Simulation summary

Q: What does r2SCAN+rVV10 shifted to the HSE06 gap give for InPo2Rb (I4/mcm, no. 140)?
A: The n_o(589 nm) is 3.57 and the refractive index n_c at 589 nm is 4.00.

Q: What does r2SCAN+rVV10 shifted to the HSE06 gap give for C14H15NO2 (Aea2, no. 41)?
A: The refractive index along the a axis at 589 nm is 1.63, the refractive index along the b axis at 589 nm is 2.07 and the refractive index n_c at 589 nm is 1.85.

Q: What does r2SCAN shifted to the HSE06 gap give for CdNaO4V (Cmcm, no. 63)?
A: The refractive index along the a axis at 589 nm is 1.97, the refractive index along the b axis at 589 nm is 2.01 and the refractive index n_c at 589 nm is 1.99.

Task: estimate the r2SCAN shifted to the HSE06 gap result for AgBeO4P (I-4, no. 82).
Answer: n_o(589 nm) 1.69 and refractive index n_c at 589 nm 1.68

Q: What does r2SCAN shifted to the HSE06 gap + SOC give for Ba5Bi2OSe (P4/mmm, no. 123)?
A: The n_o(589 nm) is 2.95 and the refractive index n_c at 589 nm is 3.09.

Task: estimate the r2SCAN+rVV10 shifted to the HSE06 gap result for CsAu2SbSe4 (I222).
Answer: refractive index along the a axis at 589 nm 3.22, refractive index along the b axis at 589 nm 3.19 and refractive index n_c at 589 nm 2.90

Q: What does r2SCAN shifted to the HSE06 gap give for Sm3NiAlS7 (P63)?
A: The n_o(589 nm) is 2.56 and the refractive index n_c at 589 nm is 2.61.

Q: What does r2SCAN+rVV10 shifted to the HSE06 gap give for K2MgNp2Se6 (C2/m, no. 12)?
A: The refractive index at 589 nm normal to the ab plane is 2.23, the refractive index along the b axis at 589 nm is 2.54 and the refractive index along the a axis at 589 nm is 2.54.

Q: What does r2SCAN shifted to the HSE06 gap give for K4Mo2O6S2·3H2O (C2/c)?
A: The refractive index at 589 nm normal to the ab plane is 1.76, the refractive index along the a axis at 589 nm is 1.86 and the refractive index along the b axis at 589 nm is 1.89.

Task: estimate the r2SCAN+rVV10 shifted to the HSE06 gap result for I4LiY (P2/m, no. 10).
Answer: refractive index at 589 nm at 45° to the c axis 2.10, refractive index along the b axis at 589 nm 2.15 and index of refraction at 26° to the a-axis for a wavelength of 589 nm 2.19

Q: What does r2SCAN+U shifted to the HSE06 gap give for GaNiO4Zn (C2/c, no. 15)?
A: The principal refractive index at 589 nm (axis close to the bc-plane normal) is 2.56, the refractive index along the b axis at 589 nm is 2.59 and the refractive index at 589 nm at 7° to the c axis is 2.75.

Task: estimate the r2SCAN+rVV10 shifted to the HSE06 gap result for LaP2S6Tl (P21/c, no. 14).
Answer: refractive index along the b axis at 589 nm 2.52, index of refraction at 6° to the a-axis for a wavelength of 589 nm 2.55 and n(589 nm) nearly ⊥ ab 2.65

Task: estimate the r2SCAN shifted to the HSE06 gap result for Rb3Nb(O2)4 (I-42m).
Answer: n_o(589 nm) 1.69 and refractive index n_c at 589 nm 1.77

Task: estimate the r2SCAN+rVV10 shifted to the HSE06 gap result for C5HBrClN3S (P21/c, no. 14).
Answer: index of refraction at 32° to the a-axis for a wavelength of 589 nm 1.61, refractive index at 589 nm at 32° to the c axis 2.26 and refractive index along the b axis at 589 nm 2.38

Q: What does r2SCAN+rVV10 shifted to the HSE06 gap give for BaB2H6 (R3m)?
A: The n_o(589 nm) is 1.84 and the refractive index n_c at 589 nm is 1.78.

Q: What does r2SCAN shifted to the HSE06 gap give for Na2O7Os (P21, no. 4)?
A: The RI (589 nm, ⊥ bc plane) is 1.77, the refractive index along the b axis at 589 nm is 1.87 and the refractive index n_c at 589 nm is 2.14.

Task: estimate the r2SCAN shifted to the HSE06 gap result for calcite-type CCdO3.
Answer: n_o(589 nm) 1.83 and refractive index n_c at 589 nm 1.63
As measured, CCdO3 (R-3c) has a refractive index of 1.83 (at 589 nm, in the basal plane, tabulated mineral optical data) and a refractive index of 1.605 (at 589 nm, along c, tabulated mineral optical data).

Q: What does r2SCAN shifted to the HSE06 gap give for Ag2K3O4 (Cmcm, no. 63)?
A: The refractive index along the a axis at 589 nm is 2.86, the refractive index along the b axis at 589 nm is 1.90 and the refractive index n_c at 589 nm is 4.78.

Q: What does r2SCAN+U+rVV10 shifted to the HSE06 gap give for As2NiO6Tl2 (P-1, no. 2)?
A: The n(589 nm) nearly ⊥ ab is 2.08, the index of refraction at 8° to the a-axis for a wavelength of 589 nm is 2.12 and the RI at 589 nm (vibration direction 12° from b) is 2.26.

Task: estimate the r2SCAN shifted to the HSE06 gap result for O15P3ReSi2 (P-1, no. 2).
Answer: refractive index at 589 nm at 15° to the c axis 1.70, index of refraction at 23° to the a-axis for a wavelength of 589 nm 1.73 and RI at 589 nm (vibration direction 9° from b) 1.76

Q: What does r2SCAN shifted to the HSE06 gap give for AgBa2O6Os (I4/m, no. 87)?
A: The n_o(589 nm) is 3.44 and the refractive index n_c at 589 nm is 2.54.

Task: estimate the r2SCAN shifted to the HSE06 gap result for CsF3RbTl (P21/m, no. 11).
Answer: n(589 nm) nearly ⊥ ab 1.67, index of refraction at 9° to the a-axis for a wavelength of 589 nm 1.71 and refractive index along the b axis at 589 nm 1.73

Q: What does r2SCAN+rVV10 shifted to the HSE06 gap give for Ce3PuRb4S8 (R-3m, no. 166)?
A: The n_o(589 nm) is 2.15 and the refractive index n_c at 589 nm is 1.99.

Q: What does r2SCAN+rVV10 shifted to the HSE06 gap give for Cl16Hg3Tl10 (I4/m, no. 87)?
A: The n_o(589 nm) is 2.22 and the refractive index n_c at 589 nm is 2.24.

Task: estimate the r2SCAN+rVV10 shifted to the HSE06 gap result for MgSnGe2Cl8 (P-1).
Answer: index of refraction at 28° to the a-axis for a wavelength of 589 nm 2.09, refractive index at 589 nm at 49° to the c axis 2.11 and refractive index at 589 nm at 41° to the c axis 2.13

Q: What does r2SCAN+rVV10 shifted to the HSE06 gap give for CH7ClCuN2O6 (Pnma, no. 62)?
A: The refractive index along the a axis at 589 nm is 1.61, the refractive index along the b axis at 589 nm is 1.58 and the refractive index n_c at 589 nm is 1.63.

Task: estimate the r2SCAN shifted to the HSE06 gap result for Li2Mn3PuS6 (C2/m, no. 12).
Answer: refractive index at 589 nm at 39° to the c axis 2.67, RI at 589 nm (vibration direction 40° from b) 2.90 and index of refraction at 44° to the a-axis for a wavelength of 589 nm 2.85

Q: What does r2SCAN shifted to the HSE06 gap give for K3NaO6Pu2 (C2/c, no. 15)?
A: The n(589 nm) nearly ⊥ ab is 1.79, the refractive index along the b axis at 589 nm is 2.04 and the index of refraction at 3° to the a-axis for a wavelength of 589 nm is 2.11.

Q: What does r2SCAN+rVV10 shifted to the HSE06 gap give for C20H20Cl2N2O4 (P-1, no. 2)?
A: The RI at 589 nm (vibration direction 32° from b) is 1.68, the refractive index at 589 nm at 51° to the c axis is 1.81 and the refractive index at 589 nm at 40° to the c axis is 2.14.

Task: estimate the r2SCAN+rVV10 shifted to the HSE06 gap result for RbLiCdTe2 (I-4m2).
Answer: n_o(589 nm) 2.59 and refractive index n_c at 589 nm 2.65

Task: estimate the r2SCAN+rVV10 shifted to the HSE06 gap result for Na2PbSe4Th (P2/m, no. 10).
Answer: principal refractive index at 589 nm (axis close to the bc-plane normal) 2.64, refractive index along the b axis at 589 nm 2.89 and refractive index at 589 nm at 3° to the c axis 2.95

Task: estimate the r2SCAN+U+rVV10 shifted to the HSE06 gap result for Br4LiMnTl (I-4, no. 82).
Answer: n_o(589 nm) 1.96 and refractive index n_c at 589 nm 1.89